r²SCAN gives ordered In0.6Al0.4P in C2/m ((001)-plane biaxial strain: +2.4%) an average DOS within approximately ±0.2 eV of the Fermi level of 0.426 states/eV per atom, a ΔE vs. the undeformed cell of 10.90 meV/atom and an average in-plane stress (tensile positive) of 3.628 GPa.

rev-vdW-DF2 gives H3Se2 in P1 a compression modulus of 8 GPa.

r²SCAN+D3(BJ) gives C5H6N2O5 in P-1 a calculated smallest direct gap of 2.916 eV.

r²SCAN predicts that Nb3Ti2Mo2 in R-3m has an elastic stiffness c33 of 261.7 GPa, an elastic stiffness c44 of 57.66 GPa, a Voigt-Reuss-Hill Poisson ratio ν_VRH of 0.362, an isotropic aggregate V_P of 5.533 km/s, a polycrystalline shear wave velocity of 2.572 km/s and a Debye temperature from elastic wave velocities of 336.1 K.

HSE06 predicts that Ga3As2Sb in Immm has a cell volume per atom of 20.5 A^3/atom.

PBEsol gives Ru3IrDy2Si4 in C222 a unit-cell parameter a of 5.819 Å, a cell length b of 9.590 Å, a length of lattice vector c of 5.819 Å, a crystal density of 9.540 g/cc and an average nearest-neighbor distance of 2.513 Å.

vdW-DF predicts that AlBr2I in C2/m has an effective mass of electrons of 1.21 mₑ.

r²SCAN gives YGaO3 in Imma an effective mass of electrons of 0.46 mₑ.

HISS predicts that C10H24N2NiO6 in C2 (pressure: 3 GPa) has a calculated bandgap of 6.56 eV.

HSE06 predicts that Bi2TeO6 in Aea2 ((001) in-plane biaxial strain of +1.5%, no out-of-plane cell relaxation) has a calculated smallest direct gap of 2.639 eV.

rev-vdW-DF2 gives chromium sulfide chloride in Pmmn ((001)-plane biaxial strain: -0.5%) a cell volume per atom of 19.7 A^3/atom.

MACE-MPA-0 (machine-learned potential) predicts that Mn2FeCo4Ni5 in Pmm2 has a formation energy from the elements of -0.04 eV per atom.

PBEsol predicts that AlZn2LiO4 in I-42m has an elastic stiffness c13 of 109.7 GPa, an elastic stiffness c33 of 158.3 GPa, an elastic stiffness c44 of 77.66 GPa, a Voigt-Reuss-Hill Poisson ratio ν_VRH of 0.329, an isotropic aggregate V_P of 6.524 km/s and a polycrystalline shear wave velocity of 3.297 km/s.

PBEsol predicts that Al2ScLaO6 in P-3m1 has a cell volume per atom of 11.8 A^3/atom.

WC+SOC gives AuPd in Pm-3m an average DOS within approximately ±0.2 eV of the Fermi level of 0.774 states/eV per atom and a mean carrier speed at the Fermi energy of 4.110 10⁵ m/s.

r²SCAN-L predicts that CdY2Cu2 in P4/mbm (on the lattice of MgY2Cu2) has a calculated bandgap of 0.00 eV.

r²SCAN+SOC predicts that Al4CuScGe2 in R-3m has an average DOS within approximately ±0.2 eV of the Fermi level of 0.177 states/eV per atom.

MN12-SX predicts that VLiTe2 in P6_3/mmc (remark: doubtful: the gap is so narrow that the bands may be crossed or inverted) has a calculated smallest direct gap of 0.120 eV.

PBEsol gives ZnNaRb2F6 in I4/mmm (fixed K2NaZnF6 cell) a compression modulus of 56 GPa.

r²SCAN+rVV10 predicts that VSn2S3Te2Se in Cm has a spin polarization around the Fermi energy of 33.51 % and a max. atomic spin moment m_s of 1.449 Bohr magnetons.

mBJ gives ordered Sn0.75Ge0.25Te in P2/c (+1.5% axial strain in the [001] direction) a calculated bandgap of 0.29 eV.

r²SCAN gives NbFe6Ir in P4/mmm a magnetic moment of 1.91 μB per atom.

r²SCAN-L predicts that Ca2LaAg2Al7 in R-3m (remark: doubtful: it includes the strain energy of another functional's geometry) has a formation energy from the elements of -0.38 eV per atom.

r²SCAN+D3(BJ) gives Br3F in Cmc2_1 (pressure: 4 GPa) a cell volume per atom of 22.6 A^3/atom.

r²SCAN predicts that Ni2Ir2Ru3 in R-3m ((10-10)-plane biaxial strain: -1%) has a unit-cell parameter a of 2.669 Å, a length of lattice vector c of 44.12 Å, a crystal density of 14.86 g/cc, an average nearest-neighbor distance of 2.570 Å, a shortest Ni–neighbor distance in the first coordination shell of 2.559 Å and a maximum first-shell Ni–neighbour separation r_max of 2.669 Å.

r²SCAN+rVV10 gives GaMo2C MAX phase in P6_3/mmc (uniaxial [11-20] strain of +1.5%, laterally clamped) an average DOS within approximately ±0.2 eV of the Fermi level of 0.547 states/eV per atom.

N12 predicts that AuFeClBr3 in P1 (remark: doubtful: it includes the strain energy of another functional's geometry) has a formation energy from the elements of -0.29 eV per atom.

PBEsol gives Y2FeNiGe4 in Amm2 a cell volume per atom of 17.3 A^3/atom.

HSE06 predicts that 2H-cuprous aluminate in P6_3/mmc (sheared by +4.5% between the [1-100] and [0001] axes) has an average nearest-neighbor distance of 1.877 Å, a shortest Cu–neighbor distance in the first coordination shell of 1.868 Å and a maximum first-shell Cu–neighbour separation r_max of 1.868 Å.

SevenNet-l3i5+D3(BJ) (machine-learned potential) gives beta-sodium thioantimonate a cell volume per atom of 21.5 A^3/atom. Measurements on Na3SbS4 (P-421c) find a volume of 23.39 Å³/atom (diffraction).

PET-OMat-S (machine-learned potential) gives Pd7Mn in Cmmm a compression modulus of 131 GPa.

r²SCAN gives Ni2AuAgSn4 in P2/m a cell volume per atom of 19.6 A^3/atom.